Computed values

[r2SCAN meta-GGA] AlB3SbAs3 [Pm, monoclinic]: computed smallest direct gap = 0.738 eV
[evGW0@r²SCAN] YTlGeI6 [P312]: computed smallest direct gap = 4.306 eV
[DFT (PBEsol)] CdPbTe2 [R3m]: computed smallest direct gap = 1.100 eV
[r2SCAN meta-GGA] GaAl2P3 [Cmc21, orthorhombic]: computed smallest direct gap = 2.160 eV
[TASK] NaZnAs [P4/nmm]: computed smallest direct gap = 1.442 eV
[DFT (PBEsol)] ordered Hg0.5Zn0.5S [Pna21, orthorhombic]: computed smallest direct gap = 0.648 eV
[MS-PBEl] CaGaAsO [P63mc, hexagonal]: computed smallest direct gap = 1.720 eV
[HISS+SOC] CuHg2GaSe4 [I-4, tetragonal], +0.75% shear strain between [110] and [001]: computed smallest direct gap = 0.846 eV, energy relative to the unstrained cell = 0.164 meV/atom, shear stress = 0.282 GPa
[DSH] AgBSnO4 [I-4, tetragonal]: computed smallest direct gap = 4.450 eV
[rev-vdW-DF2] LaSc3InN5 [Imm2], on the lattice of YSc3InN5: computed smallest direct gap = 0.153 eV
[N12-SX] cubic Na3Sb, +1.5% biaxial strain in the (001) plane: computed smallest direct gap = 0.861 eV; vs experiment: unstrained Na3Sb (α, P63/mmc): band gap 1.1 eV
[SCAN0] TlCu2InCl6 [R-3, rhombohedral], at 4 GPa: computed smallest direct gap = 4.416 eV
[AM05] InAl3P2As2 [R3m, rhombohedral]: computed smallest direct gap = 1.645 eV
[r2SCAN meta-GGA] SnO2 [Pbca, orthorhombic], +0.5% biaxial strain in the (001) plane: computed smallest direct gap = 1.528 eV; vs experiment: unstrained SnO2 (P42/mnm): band gap 3.59 eV
[HSE06 hybrid DFT] SrMgS2O8 [P-3m1, trigonal]: computed smallest direct gap = 7.760 eV
[HSE06 hybrid DFT] Ba2AlNbO6 [Fm-3m, cubic]: computed smallest direct gap = 4.499 eV
[HSE06 hybrid DFT] BaHfSb2O8 [C2/m, monoclinic]: computed smallest direct gap = 4.410 eV
[rVV10] Pb2TeI2 [R-3m, rhombohedral]: computed smallest direct gap = 1.364 eV
[CAM-B3LYP] RbPtO6Cl [P312, trigonal]: computed smallest direct gap = 6.818 eV
[HSE06 hybrid DFT] Lu2S2Te [Immm, orthorhombic]: computed smallest direct gap = 2.868 eV
[r2SCAN meta-GGA] Y4S2TeSeH4 [C2/m, monoclinic], on the lattice of La4S2TeSeH4: computed smallest direct gap = 2.166 eV
[HSE06 hybrid DFT] SrLaAuS3 [Cmcm, orthorhombic]: computed smallest direct gap = 2.529 eV
[HSE06 hybrid DFT] B2NP [Pmn21, orthorhombic]: computed smallest direct gap = 1.548 eV
[DFT-LDA] CCl2F2 [Fdd2, orthorhombic], at 3 GPa: computed smallest direct gap = 5.324 eV
[evGW@r²SCAN] Zn3CdO2S2 [C2, monoclinic], +2% biaxial strain in the (001) plane: computed smallest direct gap = 2.502 eV
[HSE06 hybrid DFT] ordered Mg0.25Zn0.75O [Pm, monoclinic]: computed smallest direct gap = 3.044 eV; vs experiment: Mg0.25Zn0.75O (alloy, wurtzite, P63mc): band gap 3.8 eV (film, 300 K, optical absorption)
[HSE06+D3] AlSCl [P3m1], +1.5% uniaxial strain along [1-100], other dimensions held: computed smallest direct gap = 5.052 eV, energy relative to the unstrained cell = 1.403 meV/atom, uniaxial stress, positive in tension = 1.294 GPa
[SCAN+rVV10] In5P3AsSb [Cm], +0.75% biaxial strain in the (001) plane (remark: doubtful: the gap is so narrow that the bands may be crossed or inverted): computed smallest direct gap = 0.071 eV
[r²SCAN+D4] HgNO2 [P21/c, monoclinic], at 1.5 GPa: computed smallest direct gap = 2.286 eV
[evGW@r²SCAN] InSbSSe2 [P3m1]: computed smallest direct gap = 0.971 eV
[GFN1-xTB (tight binding)] TiSi3C4 [Amm2], +2% biaxial strain in the (001) plane: computed smallest direct gap = 1.062 eV
[r²SCAN+D3(BJ)] AsF3 [Pna21, orthorhombic], at 3 GPa: computed smallest direct gap = 5.726 eV